CoAuCu2Sn4 (No. 156), at 3 GPa
functional: GGA-PBE
electronic density of states near the Fermi level (within about 0.2 eV): 0.415 states/eV per atom

InCr3O4Cl4, sheet, +1.5% biaxial strain in its plane
functional: HSE06 hybrid DFT
remark: doubtful
electron affinity: 4.00 eV

ZrHfMo4N6 (No. 164)
functional: GGA-PBE
electronic density of states near the Fermi level (within about 0.4 eV): 0.350 states/eV per atom

fcc Ca (No. 225)
functional: GGA-PBEsol
a-axis lattice constant: 5.456 Å
volumetric mass density: 1.639 g/cc
average distance from each atom to its closest neighbor: 3.858 Å
minimum nearest-neighbour distance for Ca: 3.858 Å
experimental value: a = 5.58 Å, density 1.55 g/cm³ (fc cubic, 293 K)

HfGeSi4N8 (No. 6)
functional: PET-MAD-S 1.6 (machine-learned potential)
formation enthalpy: -1.10 eV atom⁻¹

Au3As (No. 221)
functional: GGA-PBEsol
remark: doubtful
compression modulus: 148 GPa

TiCo2Al (No. 123)
functional: SevenNet-0 (machine-learned potential)
average volume per atom: 12.3 Å3/atom

delafossite AgAlO2 (No. 166), uniaxially strained by -2.4% along [0001]
functional: GGA-PBEsol
frequency of the lowest Γ-point optical mode (negative values denote imaginary frequencies): 97.54 cm^-1

TaWS4, two-dimensional (2D) nanosheet, +1.5% in-plane uniaxial strain perpendicular to the shortest lattice vector, other dimensions fixed
functional: GGA-PBEsol
electronic density of states near the Fermi level (within about 0.2 eV): 0.397 states/eV per atom
strain-induced change in total energy: 2.737 meV atom⁻¹
uniaxial membrane stress (negative in compression): 1.962 N/m

ZrPtS4 (P2/m), -3% biaxial strain in the (100) plane
functional: DFT-LDA
average volume per atom: 18.1 Å3/atom

TiMo3N4 (No. 10)
functional: BLYP
average volume per atom: 10.5 Å3/atom

wurtzite CdSe (P63mc), +1.5% biaxial strain in the (0001) plane, other dimensions held
functional: Stillinger-Weber (force field)
strain-induced change in total energy: 4.942 meV atom⁻¹
mean biaxial stress (tension positive): 1.861 GPa

chalcopyrite-type LiPN2, (001) biaxial strain, ε = -0.5%
functional: GGA-PBE
εzz (z normal to the (001) plane): 0.549 %

Mg4SSe3 (Cm)
functional: GGA-PBEsol
formation enthalpy: -1.27 eV atom⁻¹

Ga5AlN6 (Cm), +3% biaxial strain in the (100) plane
functional: PET-MAD-S 1.6 (machine-learned potential)
average volume per atom: 11.7 Å3/atom

Ca6ZnCoTi2O12 (No. 155)
functional: GGA-PBEsol
formation enthalpy: -2.75 eV atom⁻¹

Mg6S5Se (No. 156)
functional: GGA-PBEsol
formation enthalpy: -1.38 eV atom⁻¹

purple plague (AuAl2)
functional: r2SCAN meta-GGA
electronic density of states near the Fermi level (within about 0.2 eV): 0.290 states/eV per atom
average electron speed at the Fermi level: 11.28 10⁵ m/s
GH: 45.60 GPa
polycrystalline Young's modulus (Hill): 121.3 GPa
elastic stiffness constant C11: 161.8 GPa
elastic stiffness constant C12: 97.90 GPa

NiPS3, sheet, +4.5% biaxial strain in its plane
functional: DFT-LDA
remark: doubtful
average distance from each atom to its closest neighbor: 2.136 Å
distance between the outermost atomic planes: 2.754 Å
shortest bond length from Ni to its first coordination sphere: 2.374 Å
largest Ni–ligand distance in the first coordination shell: 2.374 Å

LiBaScTeO6 (F-43m)
functional: r2SCAN meta-GGA
remark: without LO-TO splitting
highest optical phonon frequency at Γ: 768 cm^-1

BP (No. 194)
functional: r2SCAN+rVV10
average volume per atom: 16.3 Å3/atom
experimental value: BP (F-43m): volume 11.77 Å³/atom (diffraction)

PbTiGe2 (No. 25), with the lattice vectors of PbSiGe2
functional: AM05
electronic density of states near the Fermi level (within about 0.2 eV): 0.594 states/eV per atom
average electron speed at the Fermi level: 2.537 10⁵ m/s

KBiNb2O6 (No. 123)
functional: GGA-PBE
average volume per atom: 13.4 Å3/atom

GaAlNAs (Pmm2), +0.75% biaxial strain in the (001) plane
functional: PET-OMat-S (machine-learned potential)
average volume per atom: 16.7 Å3/atom

Ge2N2O (No. 36), (001) biaxial strain, ε = +0.8%
functional: PET-OMat-S (machine-learned potential)
average volume per atom: 14.5 Å3/atom
experimental value: unstrained Ge2N2O (Cmc21): volume 13.68 Å³/atom (diffraction)

Co3Ni2Si10 (No. 71), uniaxially strained by +1.2% along [100]
functional: GGA-PBE
electronic density of states near the Fermi level (within about 0.4 eV): 0.224 states/eV per atom
strain-induced change in total energy: 1.251 meV atom⁻¹
uniaxial stress σ (positive in tension): 2.557 GPa

8H-ZnS (No. 186), (0001) biaxial strain, ε = -3%
functional: GGA-PBE
average electron effective mass: 0.18 m_0
experimental value: unstrained ZnS (phase not stated): electron mass 0.28 m_e (300 K)

ScAlN2 (Pna21)
functional: GGA-PBEsol
average volume per atom: 11.9 Å3/atom

NaMo6Se8 (No. 148), at 4 GPa
functional: GFN1-xTB (tight binding)
electronic density of states near the Fermi level (within about 0.4 eV): 0.786 states/eV per atom

Mg6ZnSe7 (No. 166)
functional: MACE-MPA-0 (machine-learned potential)
compression modulus: 63 GPa

V10Ge3Si3 (No. 189)
functional: WC
electronic density of states near the Fermi level (within about 0.4 eV): 0.842 states/eV per atom

V2PtNiSi4 (No. 6)
functional: GGA-PBE
electronic density of states near the Fermi level (within about 0.2 eV): 0.389 states/eV per atom